First-principles data

Al1 Mo1 Ni2 (P4/mmm, #123), +1.5% [110]/[001] shear strain by r2SCAN -> lowest optical phonon at the zone centre (negative if imaginary) 159.7 cm⁻¹
TiZrS3Se (Cm) by r2SCAN+D3(BJ)-ATM -> hole mass (harmonic mean over directions) 0.272 m_e
Cl2 Mg2 Se1 (P-3m1, #164) by TM -> mean electron effective mass 0.45 electron masses
Ag1 Mg2 Zn3 (R-3m, #166) by HSEsol -> calculated band gap 0.00 eV
rock-salt VC (Fm-3m, #225) by HSE06 -> volume 8.7 Å³ per atom [lab value: volume 9.14 Å³/atom (diffraction)]
ω-Nb (P6/mmm), +1.5% uniaxial strain along [1-100] by rMS-RPBEl -> density of states within about 0.2 eV of the Fermi level 0.968 states/eV per atom, mean Fermi velocity 4.474 10⁵ m/s, energy relative to the unstrained cell 1.852 meV/atom, uniaxial stress, positive in tension 2.498 GPa
BeO (P42/mnm), +4.5% uniaxial strain along [100] by r2SCAN+D3(BJ) -> energy relative to the unstrained cell 12.65 meV/atom, uniaxial stress, positive in tension 13.03 GPa
Ti2Cr (Cmcm), -1% biaxial strain in the (001) plane by r2SCAN -> lattice constant a 3.037 Å, lattice constant b 12.70 Å, lattice constant c 4.638 Å, density 5.486 g/cm³, mean distance to the nearest neighbour 2.432 Å, shortest distance from Cr to its first shell of neighbours 2.426 Å